Simulation summary

| Formula | Symmetry | System | Method | Remark | Result | measured |
|---|---|---|---|---|---|---|
| AlB2-type ZrB2 | P6/mmm | - | PBEsol+SOC | - | density of states within about 0.2 eV of the Fermi level 0.105 states/eV per atom | - |
| Cu2PbSnTe4 | I-4 | - | MS2 | - | calculated band gap 0.00 eV | - |
| SnGe2S3 | P4/mmm | - | PBEsol | - | calculated band gap 0.00 eV | - |
| ordered Mo0.5W0.5Te2 | - | nanosheet, under an in-plane biaxial strain of +0.75% | Stillinger-Weber (force field) | - | energy relative to the unstrained cell 1.341 meV/atom; mean in-plane stress, positive in tension 0.765 N/m | - |
| Ba3Ti2SnO9 | Cmmm | -2.4% uniaxial strain along [100] | r2SCAN | - | lattice constant a 5.571 Å; lattice constant b 17.20 Å; lattice constant c 4.079 Å; density 6.547 g/cm³; mean distance to the nearest neighbour 2.146 Å; shortest distance from Ba to its first shell of neighbours 2.786 Å | - |
| MnP-type PdSi | Pnma | - | PBE | doubtful: it includes the strain energy of another functional's geometry | formation energy -0.52 eV/atom | formation enthalpy -57.7 kJ/mol (298 K) |
| ordered CuGa0.5In0.5Se2 | I-4 | (001) biaxial strain, ε∥ = +2.4%, ε⊥ = 0 | PBEsol | - | mean in-plane stress, positive in tension 3.071 GPa | - |
| FeNi | R-3m | - | rVV10 | - | volume 11.5 Å³/atom | FeNi (P4/mmm): volume 11.49 Å³/atom (diffraction) |
| WMoB4 | P-3m1 | +2.4% biaxial strain in the (0001) plane, other dimensions held | MACE-MPA-0 (machine-learned potential) | - | energy relative to the unstrained cell 25.00 meV/atom; mean in-plane stress, positive in tension 17.02 GPa | - |
| InGaAl2P4 | P3m1 | P3m1 order with 30% unlike pairs | PBEsol | - | density 3.493 g/cm³; mean distance to the nearest neighbour 2.385 Å; lattice constant a 3.921 Å; lattice constant c 25.87 Å | - |
| Ga2CS | R3m | - | AM05 | without LO-TO splitting | highest zone-center phonon frequency 626 cm-1 | - |
| InSbSTe2 | R3m | - | WC | doubtful: the gap is so narrow that the bands may be crossed or inverted | calculated smallest direct gap 0.836 eV | - |
| ferroelectric LiNbO3 | - | - | PBE | - | elastic constant C44 47.72 GPa; Poisson's ratio (Hill average) 0.270; longitudinal speed of sound in a polycrystal 6.317 km/s; transverse speed of sound in a polycrystal 3.546 km/s; elastic Debye temperature 530.3 K | C44 60.1 GPa (trigonal, single crystal, 293 K, ultrasonic), Poisson's ratio 0.261 (trigonal, single crystal, 298 K, Hill average of single-crystal constants, adiabatic, ultrasonic pulse), longitudinal speed of sound 6570 m/s, transverse speed of sound 3600 m/s, or 3.6 km/s (single crystal, quasi-shear wave, about 5 deg from Z axis in Y-Z plane), Debye temperature 572.2 K (298 K, from elastic constants, Hill average from single-crystal elastic constants, ultrasonic pulse) |
| ordered Ta0.75Nb0.25Co2 | R3m | under biaxial strain of +1.5% in the (0001) plane | PET-OMat-S (machine-learned potential) | - | energy relative to the unstrained cell 7.146 meV/atom; mean in-plane stress, positive in tension 5.920 GPa | - |
| Cd2LiGe | F-43m | at 3 gigapascals | PBE | - | density of states within about 0.2 eV of the Fermi level 0.410 states/eV per atom; mean Fermi velocity 9.125 10⁵ m/s | - |
| Pb3GeS4 | P4/mmm | - | SevenNet-0 (machine-learned potential) | - | shear modulus (Hill average) 26.33 GPa; Young's modulus (Hill average) 66.64 GPa; elastic constant C11 82.55 GPa; elastic constant C12 50.14 GPa; elastic constant C13 11.18 GPa; elastic constant C33 116.0 GPa | - |
| TiWRuCo | P4mm | - | r2SCAN | - | density of states within about 0.2 eV of the Fermi level 0.574 states/eV per atom; mean Fermi velocity 3.895 10⁵ m/s; spin polarisation near the Fermi level -20.64 %; largest spin moment on one atom 1.498 μB | - |
| MnP-type NiSi | Pnma | uniaxial strain ∥ [010]: -1% | SevenNet-0 (machine-learned potential) | - | volume 12.2 Å³/atom | unstrained NiSi (Pnma): volume 12.15 Å³/atom (diffraction) |
| Ga3P2N | Cmc2_1 | uniaxial strain ∥ [001]: +1.6% | PBEsol | - | volume 16.8 Å³/atom | - |
| zinc-blende ZnSe | F-43m | +2.4% biaxial strain in the (001) plane | PBEsol | doubtful | mean electronic relative permittivity 7.592; long-wavelength refractive index (mean over directions) 2.755 | unstrained ZnSe (F-43m): refractive index 2.41 (at 10600 nm); unstrained ZnSe (cubic, F-43m): electronic permittivity 5.9 |
| Ir2PtNiAl4 | Pm | - | r2SCAN | - | density of states within about 0.2 eV of the Fermi level 0.435 states/eV per atom | - |
| AgCuSn8 | C222 | - | PBE | - | formation energy 0.03 eV/atom | - |
| ordered W0.375Mo0.625N | P3m1 | under biaxial strain of +2% in the (0001) plane | PBE | doubtful: the average over energy may be far from the value at the Fermi level itself, and can even change the other way | density of states within about 0.4 eV of the Fermi level 0.389 states/eV per atom | - |
| H4MgZnO4 | C2/m | +1.5% uniaxial strain along [010], other dimensions held | LDA | - | calculated band gap 3.22 eV | - |
| ZnO | - | uniaxial strain ∥ [1-100]: +2% | r²SCAN+D3(BJ)-ATM | - | volume 11.8 Å³/atom | unstrained ZnO (P63mc): volume 11.80 Å³/atom (diffraction) |
| BaSnS2 | P2_1/c | under biaxial strain of +3% in the (010) plane | LDA | - | calculated band gap 1.65 eV | unstrained BaSnS2 (monoclinic, P21/c): band gap 2.4 eV |
| Ga6N5P | Cm | - | PET-MAD-S 1.6 (machine-learned potential) | - | shear modulus (Hill average) 89.15 GPa; Young's modulus (Hill average) 225.7 GPa | - |
| cubic perovskite LaAlO3 | - | (111) biaxial strain, ε∥ = +2.4%, ε⊥ = 0 | GW (G0W0@PBE) | - | calculated smallest direct gap 4.771 eV | unstrained LaAlO3 (perovskite, R-3c): band gap 5.6 eV |
| TiNbCSi | R3m | - | PET-OMat-S (machine-learned potential) | without LO-TO splitting | highest zone-center phonon frequency 632 cm-1 | - |
| ordered In0.5Ga0.5P | P3m1 | - | PBEsol | - | volume 22.7 Å³/atom | - |
| HfZrNbSe6 | - | nanosheet, under an in-plane biaxial strain of +1.5% | PBE | - | calculated band gap 0.00 eV | - |
| MoSSe | P63mc | +2.4% biaxial strain in the (0001) plane | rev-vdW-DF2 | - | calculated smallest direct gap 1.308 eV | - |